Simulation summary

silver manganese lead telluride Ag2MnPbTe4 [I-42m]
functional: PBEsol
remark: without LO-TO splitting
highest Γ-point phonon frequency: 230 cm^-1

copper tin arsenide CuSnAs2 [I-42d]
functional: PBEsol
remark: without LO-TO splitting
highest Γ-point phonon frequency: 247 cm^-1

ZnSeF [C2]
functional: r2SCAN
remark: without LO-TO splitting
highest Γ-point phonon frequency: 502 cm^-1

Ag2HgZrS2TeSe [P1]
functional: r2SCAN
remark: without LO-TO splitting
highest Γ-point phonon frequency: 355 cm^-1

lithium calcium silver bromide LiCa2AgBr6 [R3], on the lattice of LiCa2AgCl6
functional: r2SCAN
remark: without LO-TO splitting
highest Γ-point phonon frequency: 323 cm^-1

barium gold magnesium silicide BaAuMg2Si [I4mm]
functional: PET-OMat-S (machine-learned potential)
remark: without LO-TO splitting
highest Γ-point phonon frequency: 251 cm^-1

beta-MoB [Cmcm]
functional: HSE06
remark: without LO-TO splitting
highest Γ-point phonon frequency: 700 cm^-1

rhombohedral BaBiO3 [R-3]
functional: PET-MAD-S 1.6 (machine-learned potential)
remark: doubtful: the cell's symmetry or starting geometry may have kept it from a lower structure; without LO-TO splitting
highest Γ-point phonon frequency: 528 cm^-1
measured: BaBiO3 (monoclinic distorted perovskite, C2/m): highest zone-centre phonon 570 cm⁻¹ (Raman scattering)